Simulation summary

Calculations on hexagonal titanium palladium germanide TiPdGe (P-62m, hexagonal) (+3.6% isotropic strain within the (0001) plane) with SevenNet-0 (machine-learned potential) yield a volume per atom of 16.1 Å³ per atom. As measured, unstrained TiPdGe (P-62m) has a volume of 15.52 Å³/atom (293 K, diffraction).
Calculations on tetragonal yttrium indium aluminum nitride YInAl₂N₄ (I-4, tetragonal) with PET-OMAD-S+D3(BJ) (machine-learned potential) yield a bulk modulus B of 160 GPa.
Calculations on tetragonal PbAgSeF (P4/nmm, tetragonal) (under biaxial strain of -1.5% in the (001) plane, other dimensions fixed) with N12 yield a static ε_r of 53.9.
Calculations on L1₁-ordered CuPt (under 3 GPa) with TPSS yield a calculated VBM–CBM gap of 0.00 eV.